[LDA] tetragonal Na (I4/mmm): elastic constant C13 = 8.64 GPa, elastic constant C33 = 10.17 GPa, elastic constant C44 = 6.99 GPa, Poisson's ratio (Hill average) = 0.348 [expt.: Na (bcc, Im-3m): Poisson's ratio = 0.34 (298 K, annealed)]
[r2SCAN] tetragonal Cu₂HgBr₄ (I-42m): elastic constant C13 = 15.70 GPa, elastic constant C33 = 22.06 GPa, elastic constant C44 = 6.74 GPa, Poisson's ratio (Hill average) = 0.353, longitudinal speed of sound in a polycrystal = 2.260 km/s, transverse speed of sound in a polycrystal = 1.077 km/s
[PBE] trigonal MgCd₂SSe₂ (P-3m1): elastic constant C13 = 42.45 GPa, elastic constant C33 = 108.5 GPa, elastic constant C44 = 32.18 GPa, Poisson's ratio (Hill average) = 0.280, longitudinal speed of sound in a polycrystal = 4.421 km/s, transverse speed of sound in a polycrystal = 2.444 km/s
[PBEsol] hexagonal CoFe (P-6m2): elastic constant C13 = 171.3 GPa, elastic constant C33 = 598.8 GPa, elastic constant C44 = 119.2 GPa, Poisson's ratio (Hill average) = 0.282, longitudinal speed of sound in a polycrystal = 7.290 km/s, transverse speed of sound in a polycrystal = 4.016 km/s
[vdW-DF-C09] rhombohedral Li₂SbPO₆ (R-3): elastic constant C13 = 133.7 GPa, elastic constant C33 = 235.7 GPa, elastic constant C44 = 137.5 GPa, Poisson's ratio (Hill average) = 0.241, longitudinal speed of sound in a polycrystal = 7.949 km/s, transverse speed of sound in a polycrystal = 4.644 km/s
[GFN1-xTB (tight binding)] hexagonal WMoS₂Se₂ (P-6m2) (remark: doubtful: it relaxed to a cell whose proportions differ from the given one's by over 8%): elastic constant C13 = 10.71 GPa, elastic constant C33 = 90.43 GPa, elastic constant C44 = 11.97 GPa
[PBE] tetragonal BaZnPF (P4/nmm): elastic constant C13 = 35.54 GPa, elastic constant C33 = 80.20 GPa, elastic constant C44 = 31.05 GPa, Poisson's ratio (Hill average) = 0.265, longitudinal speed of sound in a polycrystal = 4.310 km/s, transverse speed of sound in a polycrystal = 2.436 km/s
[revPBE] bct Sn (I4/mmm): elastic constant C13 = 40.61 GPa, elastic constant C33 = 59.46 GPa, elastic constant C44 = 11.53 GPa, Poisson's ratio (Hill average) = 0.393, longitudinal speed of sound in a polycrystal = 2.917 km/s, transverse speed of sound in a polycrystal = 1.227 km/s [expt.: Sn (I41/amd): longitudinal speed of sound = 3.32 km/s (polycrystal, 295 K), transverse speed of sound = 1.67 km/s (polycrystal, 295 K); Sn (tetragonal, I41/amd): Poisson's ratio = 0.33 (298 K)]
[PBE] hexagonal WN (P-6m2): elastic constant C13 = 256.8 GPa, elastic constant C33 = 704.5 GPa, elastic constant C44 = 112.5 GPa, Poisson's ratio (Hill average) = 0.307, longitudinal speed of sound in a polycrystal = 6.124 km/s, transverse speed of sound in a polycrystal = 3.234 km/s
[GFN1-xTB (tight binding)] tetragonal GeSi₄C₅ (I-4): elastic constant C13 = 134.9 GPa, elastic constant C33 = 318.1 GPa, elastic constant C44 = 168.7 GPa, Poisson's ratio (Hill average) = 0.225, Vickers hardness (empirical estimate) = 19.94 GPa, longitudinal speed of sound in a polycrystal = 10.24 km/s
[PBEsol] Sc2InAlO6 (R3): elastic constant C13 = 119.7 GPa, elastic constant C33 = 266.4 GPa, elastic constant C44 = 80.63 GPa, Poisson's ratio (Hill average) = 0.312, longitudinal speed of sound in a polycrystal = 7.781 km/s, transverse speed of sound in a polycrystal = 4.069 km/s
[PBE] tetragonal VO₂ (I4/mmm): elastic constant C13 = 77.19 GPa, elastic constant C33 = 124.0 GPa, elastic constant C44 = 15.49 GPa, largest spin moment on one atom = 0.742 μB, Poisson's ratio (Hill average) = 0.436